{"formula": "monoclinic Zn3P2O8", "sg": "C2/c, No. 15", "case": "+1.2% uniaxial strain along [001]", "xc": "GGA-PBE", "volume [Å^3/atom]": 13.8, "experiment": "unstrained Zn3P2O8 (C2/c): volume = 12.80 Å³/atom (diffraction)"}